1. AcBiBr6 in P-6: HSE06 theoretical band-gap energy 3.13 eV
2. MgBe2Br6 in C2/m: HSE06 theoretical band-gap energy 4.96 eV
3. Nb2N3 in P-4m2: r2SCAN theoretical band-gap energy 0.00 eV
4. BaCdTi2O6 in R3: HSE06 theoretical band-gap energy 4.02 eV
5. Zr3Se4 in P63/m: r2SCAN theoretical band-gap energy 0.00 eV
6. NaTlB2S6 in P1: DD-r2SCANH with spin-orbit coupling theoretical band-gap energy 3.38 eV
7. LiPdBi in I4mm: r2SCAN+rVV10 theoretical band-gap energy 0.00 eV
8. K2PdBr6 in Fm-3m: HSE06+D3 theoretical band-gap energy 1.23 eV
9. BaSn4Te5 in I4/m: r2SCAN+rVV10 theoretical band-gap energy 0.77 eV
10. PdPtSeBr2 in Imm2: r2SCAN+rVV10 theoretical band-gap energy 0.74 eV
11. Na3HO in R-3m: HSE06 theoretical band-gap energy 3.88 eV
12. irarsite (IrAsS) in P213: HSE06 theoretical band-gap energy 2.46 eV
13. LiCaP in Pnma: HSE06 theoretical band-gap energy 1.99 eV
14. LuOI in Pmmn: HSE06 theoretical band-gap energy 4.31 eV
15. Cd3Se2Br2 in P-4m2: an optimally tuned hybrid with spin-orbit coupling theoretical band-gap energy 3.23 eV
16. orthorhombic MgSiN2: evGW0 theoretical band-gap energy 6.53 eV [observed: band gap = 5.6 eV (X-ray emission and absorption)]
17. InTe in R-3m: HSE06 theoretical band-gap energy 1.21 eV [observed: InTe (tetragonal TlSe-type, I4/mcm): band gap = 0.4 eV (77 K, scanning tunnelling spectroscopy)]
18. CsErCdTe3 in Cmcm: HSE06 (remark: 4f levels left out) theoretical band-gap energy 2.27 eV
19. Ar2BiScF6 in Fm-3m: HSE06 theoretical band-gap energy 7.16 eV
20. Ge7SiAs8Se8 in Fdd2: HSE06 theoretical band-gap energy 2.20 eV
21. Rb2Au2Cl5 in P-1: rev-vdW-DF2 theoretical band-gap energy 0.00 eV
22. double perovskite Cs2NaBiF6: HSE06 theoretical band-gap energy 6.46 eV
23. AgNbMoO6 in Ima2: HSE06 theoretical band-gap energy 3.59 eV
24. Li3H in R-3m: r2SCAN theoretical band-gap energy 0.00 eV
25. Na2CeO3 in C2/m: HSE06 theoretical band-gap energy 4.34 eV
26. NaScIn2F6 in Fm-3m: HSE06 theoretical band-gap energy 4.20 eV
27. KNa7Be4I16 in Pm: HSE06 theoretical band-gap energy 5.10 eV
28. RbMgAlF6 in Imma: HSE06 theoretical band-gap energy 8.91 eV
29. Cs2Br5Cl in P21/m: HSE06 theoretical band-gap energy 3.37 eV
30. Li2MgIrSi in R3m: PBE theoretical band-gap energy 0.00 eV
31. MnHfN2 in I41/amd: r2SCAN theoretical band-gap energy 0.00 eV
32. CaLu2H4O2 in Imm2: HSE06 theoretical band-gap energy 3.59 eV